DFT results

AlPS₄ (I4̄, #82), +1% biaxial strain in the (001) plane by r2SCAN meta-GGA → lowest q = 0 optical phonon frequency ν_opt (minus sign if imaginary) 109.4 cm^-1, mean κ_lat (T = 300 K) 8.963 W m-1 K-1, in-plane (⊥ c) lattice thermal conductivity at 300 K 8.496 W m-1 K-1, κL along the c axis at 300 K 9.896 W m-1 K-1, mean phonon thermal conductivity κph at 300 K, excluding phonon-isotope scattering 9.045 W m-1 K-1
TiWCAs (P6₃mc, #186) by DFT (PBEsol) (remark: without LO-TO splitting) → ω_max(Γ) 662 cm^-1
Au₂AgIn₂Sn (P4̄m2, #115), -1.5% biaxial strain in the (001) plane by r2SCAN meta-GGA → relative change in the (001) interplanar spacing 2.587 %
Hf₂S₃Te (P3m1, #156) by rVV10 → electronic DOS in a window of about ±0.2 eV centered on the Fermi energy 0.255 states/eV per atom, modulus of rigidity (Hill average) 22.06 GPa, VRH Young's modulus 54.94 GPa, elastic stiffness c11 112.2 GPa, elastic stiffness c12 23.44 GPa, elastic stiffness c13 11.92 GPa
BeZn₄S₅ (I4̄m2, #119) by HSE06 hybrid DFT → elastic stiffness c13 62.83 GPa, elastic stiffness c33 116.0 GPa, elastic stiffness c44 51.72 GPa, Hill-averaged Poisson ratio 0.289, polycrystalline P-wave velocity 5.863 km s⁻¹, transverse acoustic velocity vT in polycrystalline form 3.195 km s⁻¹
Ga4SnSb2Te (I-42m) by r2SCAN meta-GGA → cell length a 6.162 Å, lattice parameter c 12.39 Å, calculated density 5.429 g cm⁻³, average nearest-neighbor distance 2.645 Å, mean separation ⟨d⟩ between gallium and its 4 closest neighbors 2.674 Å
Rb₂GeAs₂ (Ibam, #72) by r2SCAN meta-GGA → E_f -0.53 eV atom⁻¹
GaAl₂N₃ (I4̄m2, #119), +2.4% uniaxial strain along [100], other dimensions held by DFT (PBEsol) → computed Eg^dir 2.893 eV [measured: GaAl2N3 (alloy, P63mc): band gap 4.87 eV (film, optical transmittance and reflectance)]